Crystal & Symmetry & Theory & Result & lab value \\
\hline
KHSO$_{4}$·H$_{2}$O & P1 & r²SCAN+rVV10 & density 2.08 g/cm³; cohesive energy 4.02 eV/atom & - \\
NiAs-type PtSb & P6$_{3}$/mmc & derived from r²SCAN and from the RPA on formation and cohesion (on PBE's orbitals) & correction by the RPA to the formation energy 0.01 eV per atom & - \\
Li$_{7}$VN$_{4}$ & I$\bar{4}$2m & an optimally tuned hybrid & computed band gap 4.3 eV & - \\
AlCsGe₃O₈ & P4₂/m, tetragonal & r²SCAN+rVV10 & volume 11 Å³/atom & - \\
CsCr$_{3}$S$_{3}$ & P6$_{3}$/m & DFT-PBE & magnetic moment 0.0 μB/atom & - \\
LaZn$_{2}$ & Imma & DFT-PBE & density 6.60 g/cm³; cohesive energy 2.52 eV/atom; states at Fermi level 0.94 per eV per atom & - \\
marcasite-type RuSb2 & Pnnm & hybrid DFT (HSE06) & computed band gap 0.5 eV & band gap 0.29 eV (marcasite, single crystal, electrical resistivity) \\
Cu$_{3}$PSeS$_{3}$ & Pmn2$_{1}$ & DD-r²SCANH with spin-orbit coupling & excess of the least direct gap over the band gap by DD-r2SCANH 0.13 eV & - \\